| compound | space group | functional | remark | result | experiment |
|---|---|---|---|---|---|
| C8H5Br3FNO | No. 2 | r²SCAN+rVV10 shifted to the HSE06 gap | - | long-wavelength refractive index 1.85; electronic contribution to the dielectric constant 3.42; 589 nm refractive index 1.90; long-wavelength birefringence 0.225; birefringence (λ = 589 nm) 0.254; Abbe coefficient 20 | - |
| Ga3RhRu2 | No. 65 | r2SCAN | metallic, and in good metals electrons carry most of the heat | B/G ratio 2.13; longitudinal elastic wave velocity (vl) 5.85 km s⁻¹; shear wave velocity 3.14 km s⁻¹; vm 3.51 km s⁻¹; T_Debye 439 K; minimal lattice thermal conductivity (k_min) 1.2 W m-1 K-1 | - |
| SrLa2Ag2 | Cmcm | r2SCAN | - | DOS at the Fermi level 0.96 per eV per atom | - |
| Cu2Ca6N | No. 14 | r2SCAN | - | average volume of calcium atoms by Bader partitioning 18.3 Å3; average volume of copper atoms by Bader partitioning 56.0 Å3; average volume of nitrogen atoms by Bader partitioning 21.0 Å3 | - |
| ZnRh2La2 | No. 127 | r2SCAN | - | ħω_p 2.85 eV; Fermi-surface rms average of vF 3.36 ×10⁵ m/s; product of resistivity and mean free path 21.5 ×10⁻¹⁶ Ω m²; ħω_p,min 2.42 eV; largest intraband plasma frequency 3.57 eV; ρλ along the most favorable axis 13.8 ×10⁻¹⁶ Ω m² | - |
| AcNaCs2I6 | No. 225 | r²SCAN+rVV10 | - | occupied I 5p band centre relative to the VBM -1.00 eV | - |
| Sc2TiAl3 | P63/mmc | r2SCAN | - | average Bader charge of Sc 1.40 e; average Bader charge of Ti 0.48 e; average Bader charge of Al -1.09 e | - |
| TaMn2Sr3O9 | No. 164 | r²SCAN+U | - | principal component of the electric field gradient at the manganese site -3.18 ×10²¹ V/m²; ηQ(Mn) 0.02; modulus of the manganese nuclear quadrupole coupling e²Qq/h 25.3 MHz; frequency of the uppermost Mn NQR line 7.60 MHz; principal component of the electric field gradient at the tantalum site -10.9 ×10²¹ V/m²; ηQ(Ta) 0.21 | - |
| C5H6ClN3O3 | No. 14 | r²SCAN+rVV10 | - | mean atomic volume 10 A^3/atom | volume = 10.85 Å³/atom (299 K, diffraction) |
| VF5 | No. 4 | r²SCAN+rVV10 | - | me*[100] 2.9 m0 | - |
| Bi3SeBr7 | No. 156 | r²SCAN+rVV10 | - | hole effective mass in the ab plane 2.7 m0; hole effective mass along the c axis 8.1 m0 | - |
| BaPdBi | P-6m2 | r²SCAN+rVV10 | metallic, and in good metals electrons carry most of the heat | B/G ratio 2.95; longitudinal elastic wave velocity (vl) 3.03 km s⁻¹; shear wave velocity 1.47 km s⁻¹; vm 1.65 km s⁻¹; T_Debye 156 K; minimal lattice thermal conductivity (k_min) 0.34 W m-1 K-1 | - |
| Bi6HgO20As4 | No. 2 | r2SCAN | - | ΔHf -1.4 eV atom⁻¹ | - |
| CrTlNa2Cl8 | No. 10 | r²SCAN+U+rVV10 | - | magnetization 0.12 T | - |
| AuPd7Se2 | No. 139 | r2SCAN | - | average Bader charge of Pd 0.06 e; average Bader charge of Au -0.18 e; average Bader charge of Se -0.12 e | - |
| C28H36N2O4S2 | No. 2 | r²SCAN+rVV10 | - | modulus of the sulfur nuclear quadrupole coupling e²Qq/h 29.5 MHz; frequency of the uppermost S NQR line 15.1 MHz | - |
| ZrMnSb | Pnma | r2SCAN | - | magnetic moment 0.0 μ_B/atom | - |
| Ga2CoCa2 | No. 12 | r2SCAN | - | C46 0.9 GPa | - |
| Sn2PaK3Te6 | No. 12 | r²SCAN+rVV10 | - | calculated Eg 0.9 eV | - |
| GaIn4Ag | No. 140 | r2SCAN | - | ratio of absorption cross-section to particle volume for a small sphere suspended in water at wavelengths of 400 to 700 nm 5.2 μm²/μm³; ratio of absorption cross-section to particle volume for a small sphere suspended in water at wavelengths of 700 to 1350 nm 1.4 μm²/μm³ | - |
| Ag3PS3 | No. 161 | r2SCAN | - | me* in the ab plane 0.49 m0; me*[001] 0.60 m0 | - |
| ScPd2F8 | No. 12 | r2SCAN | - | n(Pd 4d) per atom summed over filled states 8.1; centroid of the occupied Pd 4d PDOS (EF = 0) -2.66 eV; n(Sc 3d) per atom summed over filled states 1.0; centroid of the occupied Sc 3d PDOS (EF = 0) -5.38 eV; n(F 2p) per atom summed over filled states 5.6; centroid of the occupied F 2p PDOS (EF = 0) -4.74 eV | - |
| InGaBi | P21/m | r²SCAN+rVV10 | - | ε″ (interband, 0.5 eV) 116; ε″ (interband, 0.75 eV) 93; ε″ (interband, 1 eV) 87; ε″ (interband, 1.25 eV) 61; ε″ (interband, 1.5 eV) 47; ε″ (interband, 2 eV) 28 | - |
| In2Te2S | No. 109 | r²SCAN+rVV10 | - | principal component of the electric field gradient at the indium site -10.3 ×10²¹ V/m²; ηQ(In) 0.34; modulus of the indium nuclear quadrupole coupling e²Qq/h 192 MHz; frequency of the uppermost In NQR line 31.7 MHz; principal component of the electric field gradient at the tellurium site -16.9 ×10²¹ V/m²; ηQ(Te) 0.00 | - |